half-Heusler ErNiBi: theory against experiment

Lattice constant a. Calculations give 6.387 Å with PBEsol. In the lab it is 6.386 Å (polycrystal, powder X-ray diffraction).